{"formula": "NaLiReI₆", "sg": "#149", "xc": "rVV10", "remark": "not the ground state", "mean atomic volume [A^3/atom]": 34.9}
{"formula": "NiPd5C2", "sg": "C2", "xc": "PET-OMat-S (machine-learned potential)", "mean atomic volume [A^3/atom]": 12.9}
{"formula": "HfIrIn", "sg": "P-62m", "xc": "PET-MAD-S 1.6 (machine-learned potential)", "mean atomic volume [A^3/atom]": 18.4}
{"formula": "wurtzite HgSe", "xc": "Stillinger-Weber (force field)", "mean atomic volume [A^3/atom]": 28.1, "measured": "HgSe (F-43m): volume = 28.15 Å³/atom (diffraction)"}
{"formula": "MgCd₃Hf₄Pt₆", "sg": "#6", "xc": "r²SCAN", "mean atomic volume [A^3/atom]": 19.0}
{"formula": "Ti₄SiC₂S", "sg": "#38", "xc": "r²SCAN", "mean atomic volume [A^3/atom]": 12.7}
{"formula": "RaSr₂S₃", "sg": "#164", "xc": "PET-MAD-S 1.6 (machine-learned potential)", "mean atomic volume [A^3/atom]": 30.2}
{"formula": "La4IrRh3Au2", "sg": "Cm", "xc": "r²SCAN-L", "mean atomic volume [A^3/atom]": 23.6}
{"formula": "CaCuCl4", "sg": "I4/mcm", "xc": "PET-OMat-S (machine-learned potential)", "mean atomic volume [A^3/atom]": 23.3}
{"formula": "antiperovskite Sr₃GeO", "sg": "#62", "xc": "HSE06", "mean atomic volume [A^3/atom]": 25.8, "measured": "volume = 25.73 Å³/atom (diffraction)"}
{"formula": "GdPd₂Ge₂", "sg": "#69", "xc": "HISS", "mean atomic volume [A^3/atom]": 18.3}
{"formula": "Au6Si", "sg": "R-3", "xc": "PET-OMAD-S (machine-learned potential)", "mean atomic volume [A^3/atom]": 16.7}
{"formula": "Cd3Zn2S5", "sg": "Cm", "xc": "r²SCAN", "mean atomic volume [A^3/atom]": 22.9}
{"formula": "La₂YIn₃Se₄S₂", "sg": "#2", "xc": "SevenNet-l3i5 (machine-learned potential)", "mean atomic volume [A^3/atom]": 30.7}
{"formula": "CuAgMnSiS4", "sg": "I-4", "xc": "r²SCAN", "mean atomic volume [A^3/atom]": 19.8}
{"formula": "FrCsMn2Br6", "sg": "P-6m2", "xc": "PBEsol", "remark": "not the ground state", "mean atomic volume [A^3/atom]": 31.8}
{"formula": "LiDySe2", "sg": "R-3m", "xc": "SevenNet-l3i5 (machine-learned potential)", "mean atomic volume [A^3/atom]": 23.4}
{"formula": "MgC₂", "sg": "#136", "xc": "r²SCAN+rVV10", "mean atomic volume [A^3/atom]": 12.6}
{"formula": "CdZn₃S₂Te₂", "sg": "#156", "xc": "Stillinger-Weber (force field)", "mean atomic volume [A^3/atom]": 25.4}
{"formula": "Au₈CuSn₂", "sg": "#12", "xc": "r²SCAN", "mean atomic volume [A^3/atom]": 18.7}
{"formula": "MoPtNi₂", "sg": "#119", "xc": "r²SCAN", "mean atomic volume [A^3/atom]": 12.8}
{"formula": "Mn₁₀FeCoNi₈", "sg": "#87", "xc": "PBEsol", "mean atomic volume [A^3/atom]": 11.7}
{"formula": "MgScS₂", "sg": "#166", "xc": "PET-MAD-S 1.6 (machine-learned potential)", "mean atomic volume [A^3/atom]": 17.7}
{"formula": "ZrTiTa12W2", "sg": "Fm-3", "xc": "SCAN+rVV10", "mean atomic volume [A^3/atom]": 17.7}
{"formula": "TaWSi", "sg": "Ima2", "xc": "PET-MAD-S 1.6 (machine-learned potential)", "mean atomic volume [A^3/atom]": 15.1}
{"formula": "MgMn₂O₈", "sg": "#164", "xc": "rVV10", "mean atomic volume [A^3/atom]": 13.8}
{"formula": "CaPS₃", "sg": "#148", "xc": "HSE06+D3", "mean atomic volume [A^3/atom]": 24.3}
{"formula": "Mn₂FeCo", "sg": "#160", "xc": "MEAM (force field)", "mean atomic volume [A^3/atom]": 11.9}
{"formula": "Ba₈ZnGa₂", "sg": "#12", "xc": "r²SCAN", "mean atomic volume [A^3/atom]": 43.4}
{"formula": "Y₂ScAu", "sg": "#44", "xc": "PET-OMAD-S (machine-learned potential)", "mean atomic volume [A^3/atom]": 24.6}
{"formula": "ZrAuGa", "sg": "#62", "xc": "PBEsol", "mean atomic volume [A^3/atom]": 17.6}
{"formula": "PtCu6", "sg": "P-1", "xc": "GFN1-xTB (tight binding)", "mean atomic volume [A^3/atom]": 14.4}